HSE06+D3 gives orthorhombic RbSb (P212121) a lattice constant a of 7.027 Å, a lattice parameter b of 7.121 Å and a cell parameter along the c axis of 12.523 Å. Measurements on RbSb (P212121) find a = 7.315, b = 7.197, c = 12.815 Å (on the paper's own axes).
BLYP gives A15 Ti3Ir (Pm-3n) a cell volume per atom of 16.3 A^3/atom. In experiments on Ti3Ir (Pm-3n), the volume is 15.64 Å³/atom (diffraction).